According to PBEsol, Mo2RhNi in P4/mmm (remark: without LO-TO splitting) has a highest-frequency Γ mode without LO–TO splitting of 220 cm-1.
According to PBEsol, VMoNbC3 in Imm2 has an electronic DOS in a window of about ±0.2 eV centered on the Fermi energy of 0.527 states/eV per atom, a G_VRH of 201.0 GPa, a Young's modulus (Voigt–Reuss–Hill average) of 501.8 GPa, a direction-averaged Drude plasma frequency of 6.005 eV, a (ρλ)_avg over directions of 7.208 10⁻¹⁶ Ω m² and a VRH Poisson's ratio of 0.248.
At the r2SCAN level, YAgZrS4 in Imma shows a volume of 23.7 Å³ per atom.
According to PBEsol, MoIrGe in Imma has a bulk modulus K of 250 GPa.
According to WC, CaSnN2 in P4/nmm (remark: doubtful) has a hole effective mass mh* harmonically averaged over directions of 0.640 m0.
At the SG4 level, CdTiTa in P4/nmm shows a volume of 18.2 Å³ per atom.
According to PBEsol, Ca2ZnO3 in Immm has a speed of sound (shear waves, polycrystal) of 3.593 km s⁻¹ and a Debye temperature from elastic constants of 512.2 K.
At the r²SCAN+D3(BJ)-ATM level, CsB2NbO6 in R-3m (remark: doubtful) shows a hole effective mass mh* harmonically averaged over directions of 1.879 m0.
At the optB88-vdW level, Ag3In3Te5Se in Cm (remark: doubtful: it includes the strain energy of another functional's geometry) shows a heat of formation of -0.18 eV atom⁻¹.
At the optB88-vdW level, ordered PbGe0.5Sn0.5 in Pmm2 shows a volume of 36.6 Å³ per atom.
According to PBEsol, YPt2Zn3 in Cmmm has an electronic DOS in a window of about ±0.4 eV centered on the Fermi energy of 0.458 states/eV per atom and an ω_max(Γ) of the simulation cell of 263.9 cm-1.
According to GFN1-xTB (tight binding), SnSi5 in I-4m2 has a lowest q = 0 optical phonon frequency ν_opt (minus sign if imaginary) of 67.62 cm-1.
At the PBEsol level, Cu2ZnSnSe4 in I-42m (+2% biaxial strain in the (110) plane, other dimensions held) (remark: without LO-TO splitting) shows a highest-frequency Γ mode without LO–TO splitting of 211 cm-1. Experimentally, unstrained Cu2ZnSnSe4 (I-4) has a highest zone-centre phonon of 236 cm⁻¹ (powder, Raman).
According to PBEsol, fluorite-type nickel disilicide (remark: without LO-TO splitting) has a highest-frequency Γ mode without LO–TO splitting of 330 cm-1.
At the HSE06 level, Ba4Au4BiSb3 in P-43m shows a heat of formation of -0.76 eV atom⁻¹.
According to HSE06, ZrZnSn2 in P4/mmm (on the lattice of ZrZnAl2) has an electronic DOS in a window of about ±0.2 eV centered on the Fermi energy of 0.379 states/eV per atom and an average electron speed at the Fermi level of 7.878 10⁵ m/s.